Simulation summary

MgCd2ZnO4 [Amm2], neutral Mg vacancy defect, 32-atom cell; LDA; cell spin magnetic moment 1.927 Bohr magnetons; highest spin magnetic moment among all atomic sites 0.437 Bohr magnetons
Zn2HfO4 [I41/amd], N substituting for O, 1 in 16; GGA-PBEsol; energy of substitution 4.88 eV
KSbO2 (001) [C2/c], 11.5 Å film; GGA-PBEsol; mean nearest-neighbor separation 2.146 Å; film thickness t from the outermost nuclear positions 9.682 Å; smallest interatomic separation 1.898 Å
L10 NiFe [P4/mmm], (110) surface, 3.5 Å film; GGA-PBEsol; N(E) within ~0.2 eV of E_F 0.987 states/eV per atom; spin polarization P close to the Fermi level -65.17 %; highest spin magnetic moment among all atomic sites 2.835 Bohr magnetons
GaS [R-3m], two-dimensional crystal, 1 layer; LDA; theoretical bandgap energy 2.23 eV; vs expt.: GaS (3-layer polytype, R-3m): band gap = 2.55 eV (film, room-temperature photoluminescence)
SnGeTe2 [Cm], (010) surface, 6.5 Å film; rev-vdW-DF2 (remark: doubtful: it includes the strain energy of another functional's geometry); surface energy σ 0.48 J/m^2
GeSi7 [P1]; GGA-PBEsol; a-axis lattice constant 3.863 Å; unit cell dimension b 6.679 Å; c 6.680 Å
Mg3Zn2CdTe6 [P31m]; GGA-PBEsol; directionally averaged hole effective mass (harmonic mean) 0.277 m0; isotropic shear modulus μ (Hill approximation) 14.40 GPa; modulus of elasticity (Hill average) 38.65 GPa; maximum phonon frequency at Γ (simulation cell) 256.9 cm-1; energy relative to the composition-weighted average of MgZnTe2 and MgCdTe2 in their P3m1 forms -3.527 meV per atom; Hill-averaged Poisson ratio 0.342
hexagonal-diamond Ge [P63/mmc], (0001) surface, 13.2 Å film, hydrogen-capped; GGA-PBEsol; CBM depth below vacuum 4.19 eV
HfTiO4 [P21212], vanadium substituting for Ti, 1 in 4; GGA-PBE (remark: doubtful); cell spin magnetic moment 1 Bohr magnetons; highest spin magnetic moment among all atomic sites 0.937 Bohr magnetons
MoReS2Te2 (110) [Imm2], 10.0 Å film; GGA-PBEsol; CBM depth below vacuum 4.56 eV
antifluorite Li2O (111), 5.3 Å film; RPBE; surface energy σ 0.53 J/m^2
β-AlGaO3; GGA-PBE; energy relative to the composition-weighted average of Ga2O3 and Al2O3 in their C2/m forms 18.02 meV per atom
In2GaAlSb2As2 [Pmm2]; r²SCAN; transverse wave speed c_T in a polycrystalline solid 2.429 km/s; Debye temperature from elastic constants 262.8 K
cubic VC, Ti substituting for vanadium, 12.5% Ti; GGA-PBEsol; N(E) within ~0.4 eV of E_F 0.498 states/eV per atom
L12 PdCu3 (111), 4.3 Å film; PET-OMat-S (machine-learned potential); surface energy σ 1.43 J/m^2
ZnInAlO4 [Imma], Ni substituting for In, 1 in 4; r2SCAN+rVV10; cell spin magnetic moment 1 Bohr magnetons; highest spin magnetic moment among all atomic sites 0.839 Bohr magnetons
ZrTaC2 [R-3m]; GGA-PBEsol; V/N 11.8 Å³ per atom
HfZrSi2O8 [I-4], N substituting for O (site 1 of 2), 1 in 16; GGA-PBE; energy of substitution 4.93 eV
HfZrBr4Cl4 [P2]; LDA; V/N 27.4 Å³ per atom
FeCo3 [Pmmm]; GGA-PBEsol; net spin moment 1.80 μB per atom
ReFeAs [P-62m]; r²SCAN; N(E) within ~0.4 eV of E_F 0.655 states/eV per atom; spin polarization P close to the Fermi level -6.58 %; highest spin magnetic moment among all atomic sites 1.304 Bohr magnetons
CuZnS2 (010) [Pmc21], 6.5 Å film; PBE+D3; work function 5.75 eV
Al3PN2 (110) [Cmc21], 15.1 Å film; rSCAN; CBM depth below vacuum 3.15 eV